When C15 CaPd2 (Fd-3m) (at 1.5 GPa) is calculated with GGA-PBE, the volume per atom is 19.0 Å³/atom.
We ran GGA-PBEsol on ordered Hf0.25Zr0.75O2 (Cmmm) and found that its volume per atom is 10.7 Å³/atom.
When double perovskite strontium magnesium tungstate (I4/m) is calculated with PET-MAD-S 1.6+D3(BJ) (machine-learned potential), the volume per atom is 12.2 Å³/atom.
When Ga3PAs2 (P3m1) is calculated with WC, the volume per atom is 22.2 Å³/atom.
When Hf2ZrTi2N5 (Imm2) (-0.8% (100) biaxial strain) is calculated with r²SCAN, the volume per atom is 10.8 Å³/atom.
We ran r²SCAN on NaInTe2 (I4/mcm) and found that its volume per atom is 31.6 Å³/atom. In the lab, NaInTe2 (I4/mcm) shows a volume of 31.53 Å³/atom (diffraction).
We ran PBE+U on Gd3NiGe2 (Pnma) and found that its volume per atom is 23.2 Å³/atom.
We ran MACE-MPA-0+D3(BJ) (machine-learned potential) on gadox (I4/mmm) and found that its volume per atom is 17.0 Å³/atom. Measurements on Gd2O2S (P-3m1) find a volume of 17.15 Å³/atom (293 K, diffraction).
When TiV2NbO8 (Cmmm) is calculated with SevenNet-0 (machine-learned potential), the volume per atom is 11.0 Å³/atom.
We ran PET-MAD-S 1.6 (machine-learned potential) on Ag3Bi2ScSe6 (P-3m1) and found that its volume per atom is 23.9 Å³/atom.
We ran PBE+D3(BJ) on ordered TiS1.4Se0.6 (P3m1) and found that its volume per atom is 18.7 Å³/atom.
We ran PET-MAD-S 1.6 (machine-learned potential) on GaAl4P5 (I-4m2) (-0.5% biaxial strain in the (001) plane) and found that its volume per atom is 20.4 Å³/atom.
When zeta-Mn2N (Pbcn) (+2.4% uniaxial strain along [001]) is calculated with PET-OMat-S (machine-learned potential), the volume per atom is 9.9 Å³/atom.
We ran PET-MAD-S 1.6 (machine-learned potential) on Au4InSn (C2) (-0.8% biaxial strain in the (001) plane) (remark: doubtful) and found that its volume per atom is 20.9 Å³/atom.
We ran LDA on rhombohedral NaAsF6 (R-3) and found that its volume per atom is 11.5 Å³/atom.
When gallium sesquisulfide (Imm2) (pressure: 2 GPa) is calculated with WC, the volume per atom is 20.3 Å³/atom. In experiments on Ga2S3 (Cc) at ambient pressure, the volume is 21.34 Å³/atom (294 K, diffraction).
When CSi3 (P3m1) (-2.4% uniaxial deformation along [0001]) is calculated with GGA-PBEsol, the volume per atom is 14.4 Å³/atom.
When In (P63/mmc) is calculated with PET-OMAD-S (machine-learned potential), the volume per atom is 25.6 Å³/atom. Experiment gives In (I4/mmm) a volume of 25.49 Å³/atom (diffraction).
We ran SevenNet-l3i5 (machine-learned potential) on LuGa2AlO6 (R3) (ordered R3 structure with 23% unlike-atom pairs) and found that its volume per atom is 10.5 Å³/atom.
We ran PET-OMat-S (machine-learned potential) on MgCr2O4 (Fd-3m) (remark: not the ground state) and found that its volume per atom is 10.9 Å³/atom. When it is measured, the volume is 10.33 Å³/atom (diffraction).
We ran PET-OMat-S (machine-learned potential) on RhRuAl2 (P4/mmm) and found that its volume per atom is 13.5 Å³/atom.
When Hg2Mn3O8 (C2/m) is calculated with GGA-PBEsol, the volume per atom is 11.6 Å³/atom.
We ran PBE+D3(BJ) on MgSnZn2O4 (C2/m) and found that its volume per atom is 11.8 Å³/atom.
We ran SevenNet-0 (machine-learned potential) on Sn2NO (R-3m) and found that its volume per atom is 15.7 Å³/atom.